| Compound | Space group | Theory | Cell volume per atom [Å3/atom] | observed |
|---|---|---|---|---|
| Ti2PdN | P6_3/mmc, No. 194 | r²SCAN | 12.7 | - |
| Li2FePd3 | P4/mmm | r²SCAN | 13.3 | - |
| La4Pb3 | I-43d | r2SCAN+rVV10 | 34.3 | volume 33.81 Å³/atom (diffraction) |
| GaAlSb2 | I-42d | HSE06+D3 | 27.9 | - |
| CuNi2Te4 | Fd-3m, No. 227 | r²SCAN | 22.5 | - |
| HgCd2 | I4/mmm, No. 139 | r²SCAN | 22.8 | - |
| Bi3Te4 | P-3m1 | optB86b-vdW | 34.7 | - |
| Tl3Te2 | P-3m1, No. 164 | r²SCAN | 36.9 | - |
| Zr2NiP | P2_1/m, No. 11 | r²SCAN | 16.7 | - |
| TiNi2Cu | Pmmn, No. 59 | r²SCAN | 11.8 | - |
| Si3AsTe6 | P2_1/m, No. 11 | r2SCAN+rVV10 | 28.0 | - |
| CaY3Ag4 | P4/mmm, No. 123 | r²SCAN | 24.0 | - |
| Sr2YbNbO6 | P21/c | r2SCAN+rVV10 | 13.7 | volume 13.83 Å³/atom (295 K, diffraction) |
| Bi7NiSb24S48 | Cm, No. 8 | r2SCAN+rVV10 | 24.7 | - |
| zincblende zinc polonide | - | r2SCAN+rVV10 | 31.1 | volume 31.39 Å³/atom (diffraction) |
| LaMgHg | P-62m, No. 189 | r2SCAN+rVV10 | 26.7 | - |